First-principles data

crystal, symmetry, system, experiment, functional, remark, result
ordered IrSi0.25Ge0.75, #107, -, -, r2SCAN, -, DOS near EF (about ±0.2 eV) 0.675 states/eV per atom
Cu2SnGeO4, #164, -, -, PBE, -, DOS near EF (about ±0.2 eV) 0.342 states/eV per atom
β′-AuZn, -, -, "C11 141.8 GPa (single crystal, ultrasonic pulse echo), C12 126.3 GPa (single crystal, ultrasonic pulse echo)", PBEsol, -, DOS near EF (about ±0.2 eV) 0.238 states/eV per atom; average electron speed at the Fermi level 14.54 10⁵ m/s; Voigt–Reuss–Hill shear modulus 22.14 GPa; Young's modulus E in the Hill approximation 63.14 GPa; elastic modulus C11 147.2 GPa; elastic modulus C12 139.9 GPa
Be5Sc, P6/mmm, -1% biaxial strain in the (0001) plane, -, PBEsol, -, DOS near EF (about ±0.2 eV) 0.286 states/eV per atom
Mo4TiN5, #166, -, -, PBEsol, -, DOS near EF (about ±0.2 eV) 0.602 states/eV per atom
NbWS2Te2, P3m1, -, -, PBEsol, -, DOS near EF (about ±0.2 eV) 0.631 states/eV per atom
TiV3O6, R3m, -, -, PBE, -, DOS near EF (about ±0.2 eV) 0.395 states/eV per atom; spin polarization near EF -31.48 %; maximum spin magnetic moment on a single atom 0.312 μ_B
Li2InSi, #194, at 2 GPa, -, PBE, -, DOS near EF (about ±0.2 eV) 0.474 states/eV per atom
PdCuIn, P3m1, -, -, PBE, -, DOS near EF (about ±0.2 eV) 0.377 states/eV per atom
delta-tungsten mononitride, #187, -1.6% uniaxial strain along [1-100], -, PBE, -, DOS near EF (about ±0.2 eV) 0.522 states/eV per atom; average electron speed at the Fermi level 6.978 10⁵ m/s; E(ε) − E(0) 4.275 meV atom⁻¹; axial stress under uniaxial loading (tensile positive) -8.331 GPa
ZrTa2Nb2N5, #166, -, -, PBEsol, -, DOS near EF (about ±0.2 eV) 0.412 states/eV per atom
KTiS2, #166, -, -, WC, -, DOS near EF (about ±0.2 eV) 0.433 states/eV per atom; average electron speed at the Fermi level 1.954 10⁵ m/s; spin polarization near EF 61.51 %; maximum spin magnetic moment on a single atom 0.713 μ_B
MoSeTe, -, sheet, -, MS2, doubtful, DOS near EF (about ±0.2 eV) 0.148 states/eV per atom
ordered Cd0.5Zn0.5O, #166, -, -, LDA, doubtful, DOS near EF (about ±0.2 eV) 0.016 states/eV per atom
Mn3AlGe, #221, at 10 GPa, -, LDA, -, DOS near EF (about ±0.2 eV) 1.001 states/eV per atom; spin polarization near EF -54.36 %; maximum spin magnetic moment on a single atom 2.098 μ_B
ordered Zr0.5Ti0.5Si2, #38, at 4 GPa, -, PBEsol, -, DOS near EF (about ±0.2 eV) 0.226 states/eV per atom
PtNi3, C2/m, -, -, PBE, -, DOS near EF (about ±0.2 eV) 1.571 states/eV per atom; spin polarization near EF -72.77 %; maximum spin magnetic moment on a single atom 0.741 μ_B
LuMn2Sb2, #164, -, -, PBEsol, -, DOS near EF (about ±0.2 eV) 0.679 states/eV per atom; maximum spin magnetic moment on a single atom 3.401 μ_B
HgI (dimercury diiodide), #221, -, -, LDA, -, DOS near EF (about ±0.2 eV) 0.331 states/eV per atom; average electron speed at the Fermi level 8.618 10⁵ m/s
Ti3Mn3InAs, #38, -, -, PBEsol, doubtful, DOS near EF (about ±0.2 eV) 0.800 states/eV per atom; spin polarization near EF -20.54 %; maximum spin magnetic moment on a single atom 2.365 μ_B
Cu2PbPAs, #99, at 4 GPa, -, PBE, -, DOS near EF (about ±0.2 eV) 0.343 states/eV per atom
TaHfC2, #164, -, -, LDA, -, DOS near EF (about ±0.2 eV) 0.293 states/eV per atom; average electron speed at the Fermi level 5.875 10⁵ m/s
AuIn2Bi2, #107, -, -, PBE, -, DOS near EF (about ±0.2 eV) 0.527 states/eV per atom
LuRu2Si2, #139, on the lattice of LaRu2Si2, -, PBE, -, DOS near EF (about ±0.2 eV) 0.521 states/eV per atom